Task: estimate the r²SCAN result for LaCo3Ga2 in P6/mmm.
Answer: rms Fermi velocity 1.77 10⁵ m/s, plasma frequency for light polarized along a 1.71 eV, plasma frequency along the b axis 1.71 eV and Drude plasma frequency for E ∥ c 2.33 eV

Q: What does G0W0 with spin-orbit coupling give for zircon-type LaVO4?
A: The calculated bandgap is 5.22 eV.
As measured, LaVO4 (monoclinic monazite, P21/c) has a band gap of 3.5 eV (powder).

Q: What does r²SCAN give for the (110) surface of Zr2Co2In in P4/mbm?
A: The workfunction is 4.03 eV.

Task: estimate the r²SCAN+rVV10 result for SrV4O9 in P4/n.
Answer: theoretical density 4.07 g cm⁻³, E_compound − E_competing phases 47 meV atom⁻¹ and crystal binding energy relative to isolated atoms 6.19 eV/atom

Task: estimate the r²SCAN result for Zr2NbGe2 in P4/mbm.
Answer: formation energy per atom -0.83 eV/atom

Q: What does r²SCAN give for Cd3(BO3)2 in Pnnm (spin polarization neglected)?
A: The V/N is 11.8 Å³/atom.
Experiment gives Cd3(BO3)2 (Pnnm) a volume of 11.70 Å³/atom (290 K, diffraction).

Q: What does r²SCAN+rVV10, without spin-orbit coupling, averaged at 300 K, over all directions give for Ca2VO3 in P-3m1?
A: The average hole effective mass is 12.16 m_0.

Q: What does r²SCAN+rVV10 give for LiCuIn2Se4(101) in I-4 (remark: about 0.3 eV less on a face of like energy)?
A: The electron affinity χ from a semilocal functional is 4.48 eV and the VBM depth below vacuum (semi-local functional) is 5.44 eV.

Task: estimate the r²SCAN result for Ca2Pd2Sn in C2/c.
Answer: calculated bandgap 0.00 eV

Q: What does r²SCAN give for the (0001) surface of YMg2Cu9 in P63/mmc?
A: The workfunction is 3.56 eV.

Q: What does r²SCAN+U give for Y3MoO6 in R-3?
A: The surface V_O formation energy is 5.09 eV.

Q: What does HSE give for Cu2GaAlSe4 in I-4?
A: The calculated bandgap is 1.79 eV.
When CuAl0.5Ga0.5Se2 (alloy) is measured, the band gap is 2.21 eV (single crystal, 10 K, from A exciton series, wavelength-modulated reflectivity).

Q: What does r²SCAN give for the V(Cu)⁰ defect in CuPt2S4 in P2/m?
A: The net moment change per monovacancy (ΔM_vac) is 0.00 μ_B.

Q: What does r²SCAN+rVV10 give for YSb3Se6 in P21/m?
A: The theoretical density is 5.54 g cm⁻³, the E_compound − E_competing phases is 12 meV atom⁻¹ and the crystal binding energy relative to isolated atoms is 3.63 eV/atom.

Q: What does r²SCAN give for the (011) surface of Sn16O31S in Fmm2?
A: The surface formation energy is 1.25 J/m^2.

Task: estimate the r²SCAN+rVV10 result for TbBiSe3 in Pnma.
Answer: formation energy per atom -1.27 eV/atom

Task: estimate the GGA-PBEsol result for SrRu2Sb2 in I4/mmm.
Answer: magnetic moment per atom 0.00 μ_B/atom

Task: estimate the a search for surface states (r²SCAN) result for ordered AlSb0.125As0.875 in F-43m.
Answer: calculated extension of empty surface states into the gap from the conduction band edge 0.26 eV, calculated energy by which filled surface states extend into the bandgap 0.00 eV and calculated total extent of surface states into the band gap 0.26 eV

Task: estimate the r²SCAN result for CuAu II(1110).
Answer: energy of sulfur adsorption with the regularized-restored SCAN (r²SCAN) functional -1.049 eV

Q: What does G0W0 with spin-orbit coupling give for Ba2S3 in I41md?
A: The calculated bandgap is 3.37 eV.

Q: What does the study of doping limits (r²SCAN+rVV10, against HSE06's band edges) give for Ga2AlAsTe3 in Cc?
A: The p-type doping limit relative to the valence band maximum is -0.16 eV and the n-type doping limit below the conduction band minimum is 0.464 eV.

Q: What does r²SCAN give for Mg2HfIr3 in Cmmm?
A: The V/N is 15.6 Å³/atom.

Q: What does r²SCAN give for GdZnIn in P63/mmc?
A: The V/N is 22.9 Å³/atom.

Task: estimate the r²SCAN+rVV10 result for CoNiSb6 in C2/m.
Answer: K0 89 GPa